- PtS2 [P-3m1], sheet, 4 layers: HSE06 calculated lowest direct bandgap 1.620 eV
- ZrCoBi [F-43m]: GGA-PBE calculated lowest direct bandgap 1.700 eV
- Sc2AlN3 (110) surface [I4/mmm, no. 139], 8.8 Å thick: r2SCANh calculated lowest direct bandgap 1.851 eV
- WMoO6 [Pm]: LDA calculated lowest direct bandgap 2.258 eV
- hexagonal CdS: PBE0@PBE calculated lowest direct bandgap 2.691 eV; vs experiment: band gap 2.42 eV
- InAlSb2 (11-20) surface [R3m, no. 160], 11.2 Å thick: LDA calculated lowest direct bandgap 0.700 eV
- 3R-MoSSe [R3m], sheet, 4 layers: PBE+D3(BJ) (remark: doubtful: the gap is so narrow that the bands may be crossed or inverted) calculated lowest direct bandgap 0.307 eV
- beta-Si3N4 [P63/m], (0001) surface, 7.3 Å film: LDA calculated lowest direct bandgap 1.888 eV; vs experiment: bulk Si3N4 (cubic spinel, Fd-3m): band gap 4.8 eV (powder, soft X-ray absorption and emission spectroscopy)